Computed values

Formula & Symmetry & System & lab value & Theory & Volume [Å³/atom] \\
\hline
tetragonal magnesium boron nitride & P4/mmm, no. 123 & +2% uniaxial strain parallel to [001] & unstrained Mg3BN3 (P63/mmc): volume = 12.46 Å³/atom (diffraction) & PET-OMAD-S (machine-learned potential) & 10.8 \\
orthorhombic LaAg$_3$Al$_2$ & Cmmm, no. 65 & - & LaAg3Al2 (P6/mmm): volume = 20.21 Å³/atom (diffraction) & r2SCAN & 20.2 \\
CaZr2Pd2 & I4/mmm & - & - & r2SCAN+SOC & 23.2 \\
tetragonal ordered Sn$_{0.8}$Ge$_{0.2}$Se & I4, no. 79 & - & - & SevenNet-l3i5 (machine-learned potential) & 27.2 \\
CaIrSn & P4/nmm & - & - & r2SCAN & 23.1 \\
tetragonal Sr$_2$CuZnO$_4$ & P4/mmm, no. 123 & (001)-plane biaxial strain: +1% & - & HSE06 & 16.3 \\
cubic Ba$_2$AsTaO$_6$ & Fm$\bar{3}$m, no. 225 & - & - & OFR2 & 14.1 \\
ZrPd2 & Fmmm & - & - & HISS & 17.1 \\
fcc iridium & Fm$\bar{3}$m, no. 225 & (111)-plane biaxial strain: -0.8% & unstrained Ir (Fm-3m): volume = 14.15 Å³/atom (diffraction) & r2SCAN & 14.1 \\
trigonal Ga$_5$AlP$_6$ & P3m1, no. 156 & - & - & r2SCAN & 20.3 \\
cubic ZrAgNi$_4$ & F$\bar{4}$3m, no. 216 & - & - & PBEsol & 12.8 \\
tetragonal MnAlSi & P4/nmm, no. 129 & - & - & PBEsol & 13.6 \\
monoclinic ZrWTiN$_2$ & Cc, no. 9 & - & - & r2SCAN & 12.2 \\
orthorhombic Mn$_4$TlAl & Cmmm, no. 65 & - & - & r2SCAN+rVV10 & 12.8 \\
monoclinic In$_2$Cu & C2/c, no. 15 & - & - & PET-OMAD-S (machine-learned potential) & 20.0 \\
rhombohedral InGa$_3$AsSb$_3$ & R3m, no. 160 & (0001)-plane biaxial strain: -3% & - & LDA & 26.7 \\
trigonal BaCaZn$_2$Sn$_2$ & P$\bar{3}$m1, no. 164 & - & - & r2SCAN & 27.9 \\
tetragonal AgCu$_5$ & P4/mmm, no. 123 & - & - & rev-vdW-DF2 & 12.7 \\
cubic copper(I) oxide & Pn$\bar{3}$m, no. 224 & at 4 gigapascals & Cu2O (Pn-3m) at ambient pressure: volume = 12.96 Å³/atom (diffraction) & PBEsol & 12.2 \\
tetragonal CdPbSb$_2$ & I$\bar{4}$2d, no. 122 & - & - & PBEsol & 35.8 \\
triclinic Hg$_3$As$_2$Br$_2$ & P$\bar{1}$, no. 2 & - & - & LDA & 27.8 \\
cubic TiAuGa & F$\bar{4}$3m, no. 216 & (001)-plane biaxial strain: -2.4% & - & MS2 & 18.0 \\
monoclinic Nb$_3$VO$_{10}$ & Pm, no. 6 & - & - & MACE-MPA-0+D3(BJ) (machine-learned potential) & 14.0 \\
Cs2AgPbF6 & Fm-3m & - & - & PBEsol & 19.3 \\